Computed values

TlSrTaO4 [Cmcm] by HSE06 => calculated E_g^dir 3.73 eV, volumetric mass density 8.53 g/cm3, energy above the lowest-energy combination of other phases 102 meV/atom
orthorhombic BaLaNaTe3 [Cmcm] by PBE => calculated E_g^dir 1.45 eV
hexagonal LiPSr [P63/mmc] by HSEsol => calculated E_g^dir 2.10 eV, volumetric mass density 3.23 g/cm3, energy above the lowest-energy combination of other phases -77 meV/atom
K3VS4 [I-43m] by HSE06 => calculated E_g^dir 2.46 eV
monoclinic Fe5Li3O8 [C2/m] by r²SCAN+U => calculated E_g^dir 0.39 eV
hexagonal F6RbSrY [P-6] by HSE06 => calculated E_g^dir 9.26 eV, volumetric mass density 4.72 g/cm3, energy above the lowest-energy combination of other phases 44 meV/atom
Tl9LaTe6 [I4/m] by HSE06 => calculated E_g^dir 1.11 eV
alpha-cobalt(II) metavanadate [C2/m] by r²SCAN+U => calculated E_g^dir 2.39 eV
triclinic Ca3N4NaTa [P-1] by PBE => calculated E_g^dir 1.90 eV
c-boron nitride by r²SCAN => calculated E_g^dir 9.58 eV [expt.: BN (hexagonal (layered), P63/mmc): smallest direct gap 6.42 eV (film, 300 K, photocurrent excitation spectroscopy)]
NaTlS2 [P63/mmc] by HSE06 => calculated E_g^dir 1.54 eV
monoclinic AgBiO2 [C2/c] by HSE06 => calculated E_g^dir 2.01 eV
LuAgF4 [P-6] by HSE06 => calculated E_g^dir 4.56 eV
ilmenite-type nickel titanium oxide by PBE => calculated E_g^dir 1.26 eV
cubic tricesium bismuthide [Fm-3m] by HSE06 => calculated E_g^dir 1.39 eV
tetragonal Cl2MgO2Pb2 [I4/mmm] by HSE06 => calculated E_g^dir 3.60 eV, volumetric mass density 6.73 g/cm3, energy above the lowest-energy combination of other phases 110 meV/atom
monoclinic ordered W0.5Mo0.5S2 [Pm] by r²SCAN+rVV10 => calculated E_g^dir 1.77 eV [expt.: W0.5Mo0.5S2 (alloy, P63/mmc): smallest direct gap 1.92 eV (80 K, reflectance)]
TlAgF2 [C2/c] by HSE06 => calculated E_g^dir 2.75 eV
thortveitite-type cadmium diarsenate by r²SCANh => calculated E_g^dir 4.00 eV, volumetric mass density 5.38 g/cm3, energy above the lowest-energy combination of other phases -4 meV/atom
triclinic Ag3Te2Tl [P-1] by r²SCAN+rVV10 => calculated E_g^dir 0.76 eV
ThTe2 [R-3m] by HSE06 => calculated E_g^dir 2.23 eV
rhombohedral BiCaI6K [R3] by HSE06 => calculated E_g^dir 3.40 eV
triclinic Nb3O10Ra2Rb [P1] by HSE06 => calculated E_g^dir 4.15 eV, calculated E_gap with SO coupling 3.62 eV, volumetric mass density 6.72 g/cm3, energy above the lowest-energy combination of other phases 41 meV/atom
cubic sodium perchlorate [P-43m] by HSE06 => calculated E_g^dir 7.69 eV, volumetric mass density 2.41 g/cm3, energy above the lowest-energy combination of other phases 160 meV/atom [expt.: NaClO4 (orthorhombic, Cmcm): density 2.5 g/cm³ (single crystal)]